Q: What does HSE06+D3 give for Rb(H2SeO3)(HSeO3) (space group #19)?
A: The theoretical least direct gap is 5.80 eV.
When Rb(H2SeO3)(HSeO3) (P212121) is measured, the optical gap is 4.84 eV (single crystal, 293 K, optical absorption edge).

Q: What does r2SCANh give for YAlO3 perovskite?
A: The elastic constant C33 is 398 GPa, the elastic constant C44 is 151 GPa and the elastic constant C66 is 175 GPa.

Task: estimate the r2SCAN+D3 result for tetragonal Mo2N.
Answer: bulk modulus 328 GPa
Experiment gives Mo2N (phase not stated) a bulk modulus of 301 GPa.

Task: estimate the r2SCAN0 result for P-phase NaNbO3 (space group Pbcm).
Answer: theoretical band gap 5.03 eV
As measured, it has a band gap of 3.4 eV (photoconductivity).

Q: What does LAK give for B2 CsI?
A: The longitudinal speed of sound is 2.42 km/s, the transverse speed of sound is 1.36 km/s and the Debye temperature is 122 K.
When CsI (Pm-3m) is measured, the longitudinal speed of sound is 2.225 km/s (CsCl type, 286 K, Hill average from single-crystal constants, ultrasonic pulse), the transverse speed of sound is 1.276 km/s (CsCl type, 286 K, Hill average of single-crystal elastic constants, ultrasonic pulse) and the Debye temperature is 128 K (CsCl structure, 0 K, calorimetric, low-temperature limit, low-temperature specific heat).

Q: What does r2SCANh give for rock-salt BaTe?
A: The volume is 44.0 Å³/atom.
Measurements on it find a volume of 42.62 Å³/atom (diffraction).

Task: estimate the vdW-DF2 result for alpha-SnSe (space group Pnma).
Answer: theoretical least direct gap 1.00 eV
As measured, it has a smallest direct gap of 1.07 eV (orthorhombic (GeS-type, Pnma), single crystal, 20 K, photoreflectance).

Q: What does revPBE+D3 give for Pt (space group Fm-3m)?
A: The bulk modulus is 290 GPa.
In the lab, Pt (Fm-3m) shows a bulk modulus of 278.3 GPa (fcc).

Task: estimate the r2SCAN+D4 result for NaCl-type LuN.
Answer: lattice constant a 4.725 Å
Experiment gives it a = 4.753 Å (NaCl type).

Task: estimate the GGA-PBEsol result for cubic RbBH4 (space group #216).
Answer: volume 13.4 Å³/atom

Q: What does PBE0 give for rutile SnO2 (space group #136)?
A: The theoretical least direct gap is 3.65 eV.
As measured, it has a band gap of 3.6 eV (bulk).

Q: What does optB86b-vdW give for Os2Si3 (space group #60)?
A: The volume is 14.2 Å³/atom.
Measurements on it find a volume of 13.74 Å³/atom (diffraction).

Q: What does GGA-PBEsol give for Pd2Al (space group #62)?
A: The lattice constant a is 5.384 Å, the lattice constant b is 4.060 Å and the lattice constant c is 7.760 Å.

Q: What does RPBE give for Bi6Cu3S10I (space group #62)?
A: The energy of formation is -0.26 eV/atom.

Q: What does r2SCAN+D3 give for LaNiO2 (space group #123)?
A: The spin moment of Ni is 0.96 μB.

Task: estimate the PBE0 result for Ce3Ga3Ge2O10S3 (space group #190).
Answer: net moment 0.14 μB/atom

Task: estimate the revPBE result for γ-CuBr (space group F-43m).
Answer: elastic constant C33 44.9 GPa, elastic constant C44 17.7 GPa and elastic constant C66 17.7 GPa
Measurements on it find a C44 of 14.7 GPa.

Q: What does r2SCANh give for B1 CrN (remark: in its own antiferromagnetic order)?
A: The net moment is 0.00 μB/atom.

Task: estimate the rVV10 result for LuCo3B2 (space group #191).
Answer: net moment 0.00 μB/atom

Task: estimate the optB88-vdW result for Cs2CrO4 (space group #62).
Answer: lattice constant a 8.405 Å, lattice constant b 6.279 Å and lattice constant c 11.155 Å
In the lab, Cs2CrO4 (Pnma) shows a = 8.363, b = 6.226, c = 11.135 Å (diffraction, on the paper's own axes).

Task: estimate the B3LYP result for kagome-staircase Ni3V2O8.
Answer: volume 11.0 Å³/atom
In experiments on it, the volume is 10.70 Å³/atom (299 K, diffraction).

Q: What does vdW-DF-cx give for D03 Mn3Si?
A: The volume is 10.8 Å³/atom.
In the lab, it shows a volume of 11.71 Å³/atom (diffraction).

Q: What does RPBE give for Heusler Ni2MnIn?
A: The spin moment of Ni is 0.35 μB and the spin moment of Mn is 3.65 μB.
When it is measured, the ordered moment is 0.2 μB (for Ni, 50 K, neutron powder diffraction) and the ordered moment is 3.7 μB (for Mn, 15 K, XMCD).

Q: What does r2SCAN+D4 give for T′-Nd2CuO4 (space group #139) (remark: 4f levels left out)?
A: The theoretical least direct gap is 0.82 eV.

Task: estimate the HSE06+D3 result for Ba6BiB3S12 (space group #14).
Answer: lattice constant a 12.741 Å, lattice constant b 20.860 Å, lattice constant c 8.208 Å and cell angle β 101.39 degrees

Q: What does optB86b-vdW give for wolframite-type InTaO4?
A: The lattice constant a is 4.854 Å, the lattice constant b is 5.830 Å, the lattice constant c is 5.188 Å and the cell angle β is 91.28 degrees.
In the lab, it shows a = 4.832 Å (powder XRD, on the paper's own axes).

Q: What does r²SCAN give for rock-salt MgS (space group #225) (remark: of the electrons alone, at long wavelengths)?
A: The refractive index is 2.19.
Measurements on it find a refractive index of 2.271 (at 589 nm, 298 K).

Task: estimate the revPBE+D3 result for C40 TaSi2 (space group #181).
Answer: volume 13.9 Å³/atom
In experiments on TaSi2 (P6422), the volume is 14.47 Å³/atom (diffraction).

Q: What does PBEsol+U give for cubic perovskite KCoF3 (remark: of the electrons alone, at long wavelengths, on the crystal relaxed again in that, with a U of 3.32 eV on Co)?
A: The refractive index is 1.60 and the birefringence is 0.00180.
Measurements on it find a refractive index of 1.468 (powder, at 589 nm, grain immersion).

Task: estimate the BLYP result for LaSbS2Br2 (space group #14) (remark: it relaxed far from the starting structure).
Answer: lattice constant a 8.879 Å, lattice constant b 9.555 Å, lattice constant c 23.598 Å and cell angle β 107.95 degrees

Q: What does PBE0 give for ZnMoO4 (space group #2)?
A: The energy of formation is -1.85 eV/atom.
In the lab, it shows a formation enthalpy of -1139.7 kJ/mol.

Task: estimate the r2SCAN0 result for Li2GeO3 (space group Cmc21).
Answer: theoretical band gap 7.00 eV
In experiments on it, the optical gap is 6.0 eV.